{"compound": "La2 O6 Pb1 Ti1", "space_group": "R3̄", "method": "DFT (PBE)", "energy of formation [eV per atom]": -2.82}
{"compound": "In1 N5 Sc4", "space_group": "R3̄m", "method": "r2SCAN meta-GGA", "remark": "doubtful: it includes the strain energy of another functional's geometry", "energy of formation [eV per atom]": -1.74}
{"compound": "F3 Li1 Mn1", "space_group": "Pm3̄m", "method": "DFT (PBEsol)", "energy of formation [eV per atom]": -2.33}
{"compound": "Al3AsSb2", "space_group": "P3m1", "method": "DFT (PBE)", "energy of formation [eV per atom]": -0.24}
{"compound": "GeWO5", "space_group": "I4mm", "method": "DFT (PBE)", "remark": "doubtful: it includes the strain energy of another functional's geometry", "energy of formation [eV per atom]": -1.70}
{"compound": "fluorite-type PtAl₂", "method": "DFT-LDA", "energy of formation [eV per atom]": -0.91, "experimental value": "formation enthalpy = -252 kJ/mol, or -0.8706 eV/atom (quoted from the de Boer and Pretorius compilations)"}
{"compound": "Al5 Cu1 Pt1", "space_group": "Cm", "method": "BLYP", "remark": "doubtful: it includes the strain energy of another functional's geometry", "energy of formation [eV per atom]": -0.34}
{"compound": "Cl6 Cs2 Li1 Lu1", "space_group": "R3̄m", "method": "PBE+D3(BJ)+SOC", "remark": "doubtful: it includes the strain energy of another functional's geometry", "energy of formation [eV per atom]": -2.26}
{"compound": "Sc2InN3", "space_group": "C2/m", "method": "r²SCAN+rVV10", "remark": "doubtful: it includes the strain energy of another functional's geometry", "energy of formation [eV per atom]": -1.51}
{"compound": "As1 Ga1 In1 Sb1", "space_group": "R3m", "method": "PET-OMAD-S (machine-learned potential)", "energy of formation [eV per atom]": -0.17}
{"compound": "ZrSiC2", "space_group": "P63mc", "method": "DFT (PBEsol)", "energy of formation [eV per atom]": 0.00}
{"compound": "half-Heusler TaFeSb", "method": "DFT (PBEsol)", "energy of formation [eV per atom]": -0.26}